Task: estimate the r²SCAN result for B2 CoTi(110) surface (thickness t = 8.4 Å) (remark: doubtful).
Answer: E_vac − EF 4.1 eV

Task: estimate the HSE06 result for a (10-10)-oriented film of cadmium selenide (thickness t ≈ 11 Å).
Answer: electron affinity χ 4.1 eV

Task: estimate the EAM (force field) result for the (110) surface of W4Mo3 (space group I4/mmm) (8.9 Å film).
Answer: surface energy σ 2.4 J m⁻²

Q: What does PBE give for MoRuP (space group P31m) (remark: doubtful)?
A: The electronic DOS in a window of about ±0.4 eV centered on the Fermi energy is 0.769 states/eV per atom.

Q: What does rSCAN give for Sc3TaO7 (space group C2221)?
A: The computed band gap is 3.9 eV.

Q: What does LDA give for Sn2Re2AsS7 (space group Cm) (middle dopant pair)?
A: The electronic DOS in a window of about ±0.4 eV centered on the Fermi energy is 0.302 states/eV per atom.

Q: What does SevenNet-0+D3(BJ) (machine-learned potential) give for antimony selenoiodide (space group Pnma)?
A: The V/N is 33 Å³/atom.
When it is measured, the volume is 31.15 Å³/atom (diffraction).

Task: estimate the PBEsol result for KNa3Ta2Nb2O12 (space group P-4m2) (remark: doubtful: it includes the strain energy of another functional's geometry).
Answer: mixing energy relative to K2TaNbO6 and Na2TaNbO6 in the Fm-3m structure 0.748 meV atom⁻¹

Task: estimate the PBEsol result for Si3Ge5 (space group P-43m).
Answer: V/N 22 Å³/atom

Q: What does r²SCAN give for MoSi2-type Au2Al(001) surface (thickness t = 13.1 Å)?
A: The electronic DOS in a window of about ±0.2 eV centered on the Fermi energy is 0.255 states/eV per atom.

Task: estimate the HSE06 result for the neutral point defect Ge(Sb) (next to 6 Te) in a sheet of GeSb2Se2Te2 (28-atom host supercell) (remark: doubtful).
Answer: E_vac − EF 6.0 eV

Task: estimate the PBE+D3(BJ) result for a nanosheet of GeCr2SiTe6 (space group R3) (number of layers: 1).
Answer: cleavage energy Ecl 0.4 J m⁻²

Q: What does PBE+D3(BJ) give for a nanosheet of BiSbSTe2 (space group R3m) (number of layers: 1)?
A: The ΔEf is -0.1 eV/atom.

Task: estimate the r²SCAN result for zinc aluminum selenide (space group C2).
Answer: lattice parameter a 7.880 Å, length of lattice vector b 10.89 Å, lattice constant c 5.571 Å, ρ 4.276 g/cm³, nearest-neighbor distance averaged over all atoms 2.408 Å and mean separation ⟨d⟩ between zinc and its 4 closest neighbors 2.469 Å
Experiment gives ZnAl2Se4 (I-4) a density of 4.37 g/cm³ (direct experimental density, not x-ray).

Task: estimate the PBE result for hexagonal niobium disilicide(0001) surface (thickness t = 10.9 Å).
Answer: electronic DOS in a window of about ±0.2 eV centered on the Fermi energy 0.746 states/eV per atom

Task: estimate the LDA result for Sc2Ni2Sn(100) surface (space group P4/mbm) (thickness t = 7.0 Å).
Answer: electronic DOS in a window of about ±0.2 eV centered on the Fermi energy 0.726 states/eV per atom

Task: estimate the PBE result for MgCdSe2(11-20) surface (space group P3m1) (thickness t = 8.6 Å).
Answer: surface energy σ 0.3 J m⁻²

Q: What does PBE give for PdAu3(100) surface (space group C2/m) (thickness t = 9.4 Å)?
A: The surface energy σ is 0.9 J m⁻².

Task: estimate the PBEsol result for cadmium oxide(100) surface (space group P42/mnm) (thickness t = 9.2 Å).
Answer: nearest-neighbor distance averaged over all atoms 2.119 Å, film thickness (nucleus to nucleus) 6.885 Å and minimum nearest-neighbour distance 2.080 Å

Task: estimate the PBEsol result for the neutral point defect H(i) in L10 PtFe (32-atom host supercell) (remark: not the ground state).
Answer: largest displacement of a host atom 0.046 Å

Task: estimate the PET-MAD-S 1.6+D3(BJ) (machine-learned potential) result for PbZnSe2 (space group R3m).
Answer: bulk modulus 24 GPa

Task: estimate the PET-OMAD-S (machine-learned potential) result for zinc-blende aluminum nitride(110) surface (thickness t = 4.6 Å).
Answer: surface energy σ 2.4 J m⁻²

Q: What does r²SCAN give for Ta4C3Si (space group P63/mmc)?
A: The electronic DOS in a window of about ±0.4 eV centered on the Fermi energy is 0.346 states/eV per atom.

Q: What does r²SCAN give for a neutral H interstitial in Co2NiSi6 (space group C2/m) (36-atom cell)?
A: The electronic DOS in a window of about ±0.4 eV centered on the Fermi energy is 0.194 states/eV per atom.

Q: What does HSE06 give for Pb5SSe4 (space group Immm)?
A: The computed band gap is 0.9 eV.

Task: estimate the r²SCAN result for GaAlP2(11-20) surface (space group P3m1) (thickness t = 3.8 Å).
Answer: surface energy σ 0.7 J m⁻²

Q: What does TPSS give for Sc9B3InSn2 (space group P-3m1) (remark: doubtful: it includes the strain energy of another functional's geometry)?
A: The ΔEf is -0.6 eV/atom.

Q: What does PBE give for Ge3Si2C3(11-20) surface (space group P3m1) (thickness t = 6.6 Å)?
A: The E_vac − EF is 4.4 eV.

Q: What does PBE give for a (010)-oriented film of Ni2GeSi (slab thickness of about 12 Å, indexed in the ordered cell, Ge atoms nearest the surface replaced with Ti)?
A: The net magnetic moment μ is 0.0 μB per atom.

Q: What does PBEsol give for gamma′-Cu3Al(100) surface (thickness t = 6.3 Å)?
A: The electronic DOS in a window of about ±0.2 eV centered on the Fermi energy is 0.426 states/eV per atom.

Task: estimate the PBEsol result for F substituting for O (site 1 of 2) in GaAl3O6 (space group R3) (1 in 24).
Answer: lattice parameter a 4.874 Å, lattice constant c 13.20 Å, mean distance between the dopant and its 4 nearest neighbours 2.123 Å and ΔV_atom/V_atom 2.142 %

Task: estimate the rev-vdW-DF2 result for rhombohedral chromium tribromide.
Answer: computed band gap 1.3 eV
When CrBr3 (R-3) is measured, the optical gap is 1.48 eV (1.6 K, photoluminescence).